Computed values

| Compound | Symmetry | Theory | Remark | net magnetization [μB per atom] | lab value |
|---|---|---|---|---|---|
| Ag2Li3 | P4/mmm | r2SCAN+rVV10 | - | 0.0 | - |
| stannite-type GaZn2CuSe4 | - | r2SCAN+rVV10 | - | 0.0 | - |
| ScSbTe | Pnma | HSEsol | - | 0.0 | - |
| GdTaO4 | P2/c | HSE06 | the magnetic order is undecided | 0.0 | GdTaO4 (C2/c): saturation moment per atom 1.147 μB (powder, saturating magnetisation at 2 K and 9 T) |
| Nb2ZrC2 | R3m | r2SCAN | - | 0.0 | - |
| Tl2Hg2Ba | P4_2/mnm | r2SCAN+rVV10 | - | 0.0 | - |
| NbBa3O6 | P1 | r2SCAN+rVV10 | the magnetic order is undecided | 0.1 | - |
| In3Pt2Y3 | P-62m | r2SCAN+rVV10 | - | 0.0 | - |
| Al3PtZr2 | P6_3/mmc | r2SCAN | the magnetic order is undecided | 0.0 | - |
| V3AgO8 | P2_1/m | r2SCAN | - | 0.0 | - |
| TaBe2 | Fd-3m | r2SCAN | - | 0.0 | - |
| ordered Mg0.25Hg0.75S | P-43m | r2SCAN | - | 0.0 | - |
| Os | P63/mmc | r2SCAN | - | 0.0 | - |
| Ta3Al5La2Sr6O24 | R-3m | HSE06 | - | 0.0 | - |
| CdNa2GeO4 | I-4 | r2SCAN | - | 0.0 | - |
| Y2Ge2O7 | P41212 | HSEsol | - | 0.0 | - |
| RuCuO4 | Cmmm | HSE06 | - | 0.0 | - |
| c-Na3PSe4 | - | r2SCAN+rVV10 | - | 0.0 | - |
| Ge2Te3 | P-31m | rev-vdW-DF2 | - | 0.0 | - |
| monoclinic NbTe2 | - | vdW-DF3-opt2 | - | 0.0 | - |
| CaY4Ge3O13 | P63 | r2SCAN | - | 0.0 | - |
| In2NiY | Cmcm | r2SCAN+rVV10 | - | 0.0 | - |
| RbAlTi3O8 | Cm | r2SCAN | - | 0.0 | - |
| Li2B3O4F3 | P2_12_12_1 | r2SCAN+rVV10 | - | 0.0 | - |